Simulation summary

Calculations on N4UW (P4/mmm, tetragonal) with HISS yield a theoretical VBM–CBM gap of 0.00 eV. With DFT-PBEsol, we obtain for CaNi2S12Sr7 (R32, rhombohedral) a theoretical VBM–CBM gap of 0.35 eV. With DFT-r2SCAN, we obtain for Ag6Al(0 0 1) (C2/m, monoclinic) (6.3 Å thick film) a theoretical VBM–CBM gap of 0.00 eV. Calculations on Al4TeS3Se2 (Cm) with DD-RSH-CAM yield a theoretical VBM–CBM gap of 3.86 eV. Calculations on LaAlGe2 (P-3m1) with HSEsol yield a theoretical VBM–CBM gap of 0.00 eV. Calculations on the (101) surface of Nb2Ni (I4/mcm) (11.4 Å film) with DFT-HSE06 yield a theoretical VBM–CBM gap of 0.00 eV. Calculations on PtPdV6Ge4 (Pm) with MS-PBEl yield a theoretical VBM–CBM gap of 0.00 eV. Calculations on MoV10(1 0 0) (C2/m, monoclinic) (5.3 Å thick film) with DFT-PBEsol yield a theoretical VBM–CBM gap of 0.00 eV. With DFT (LDA), we obtain for Be2CaN2(1 0 0) (I4/mcm, tetragonal) (11.1 Å thick film) a theoretical VBM–CBM gap of 2.20 eV. Calculations on Ag4Mg5Pd(1 1 0) (P4/mmm, tetragonal) (9.2 Å thick film) with DFT-r2SCAN yield a theoretical VBM–CBM gap of 0.00 eV. Calculations on Al2Ga3InN6(10-10) (P31m, trigonal) (4.8 Å thick film) with MVS yield a theoretical VBM–CBM gap of 2.16 eV. Experiment gives bulk O6V2Zn (C2/m) a band gap of 2.09 eV (powder, diffuse reflectance). Calculations on O6V2Zn(1 1 0) (Amm2, orthorhombic) (5.6 Å thick film) with HISS yield a theoretical VBM–CBM gap of 4.24 eV. Calculations on Br2Cl4K2S (I4/m, tetragonal) with HSEsol yield a theoretical VBM–CBM gap of 2.54 eV. With HSE12s, we obtain for Cr4Ru (I4/m, tetragonal) a theoretical VBM–CBM gap of 0.00 eV. Calculations on a two-dimensional crystal of PtSSe3Zr (Cm, monoclinic) (thickness 1 layer) with r²SCAN+rVV10 yield a theoretical VBM–CBM gap of 0.86 eV. Calculations on Ni4P2Ti(0 0 1) (P42/mnm, tetragonal) (8.8 Å thick film) with SOGGA yield a theoretical VBM–CBM gap of 0.00 eV. Calculations on Ti2WSi2 (P4/mbm) with DFT-r2SCAN yield a theoretical VBM–CBM gap of 0.00 eV. Calculations on NaPSe3 (P-1, triclinic) with DFT-HSE06 yield a theoretical VBM–CBM gap of 1.87 eV. With HSEsol, we obtain for AsCdSbSn(0 1 0) (Cc, monoclinic) (13.4 Å thick film) a theoretical VBM–CBM gap of 0.91 eV. With DFT-HSE06, we obtain for the (100) surface of ScHf2Zn9 (C2/m) (8.4 Å film) a theoretical VBM–CBM gap of 0.00 eV. Calculations on AuGeLa2 (Fm-3m, cubic) with HISS+SOC yield a theoretical VBM–CBM gap of 0.00 eV. Calculations on W3S2Te2Se2 (Imm2) with DFT-HSE06 yield a theoretical VBM–CBM gap of 0.45 eV. With r²SCAN+SOC, we obtain for MoNb2Zn(1 1 0) (P4/mmm, tetragonal) (6.9 Å thick film) a theoretical VBM–CBM gap of 0.00 eV. Calculations on Ag7PtZn (Imm2, orthorhombic) with DFT (LDA) yield a theoretical VBM–CBM gap of 0.00 eV. With DFT-r2SCAN, we obtain for AlCuNiZr (P-6m2, hexagonal) a theoretical VBM–CBM gap of 0.00 eV. With MS0, we obtain for GeIr2Mg4Si (P-6m2, hexagonal) a theoretical VBM–CBM gap of 0.00 eV. With DFT-HSE06, we obtain for CaPtZn3(1 1 0) (Cmcm, orthorhombic) (5.1 Å thick film) a theoretical VBM–CBM gap of 0.00 eV. Calculations on the (110) surface of Pt10GeSi4 (C2/m) (10.7 Å film) with DFT-PBEsol yield a theoretical VBM–CBM gap of 0.00 eV. With DFT (LDA), we obtain for Ge4PbSi3Sn8 (Pm, monoclinic) a theoretical VBM–CBM gap of 0.00 eV. With DFT-HSE06, we obtain for Au3Pd2Sn2(0 1 0) (C2/m, monoclinic) (7.0 Å thick film) a theoretical VBM–CBM gap of 0.00 eV. Calculations on CdMgSe2 (R-3m, rhombohedral) with DFT-r2SCAN yield a theoretical VBM–CBM gap of 1.13 eV. With HSE06+D3, we obtain for a two-dimensional crystal of CdI4V (C2/m, monoclinic) (thickness 1 layer) a theoretical VBM–CBM gap of 2.47 eV.